2H-SiC (P6<sub>3</sub>mc), input structure: wurtzite (B4) | EDIP (force field) | volume per atom: 10.4 Å³/atom; vs experiment: volume = 10.34 Å³/atom (diffraction)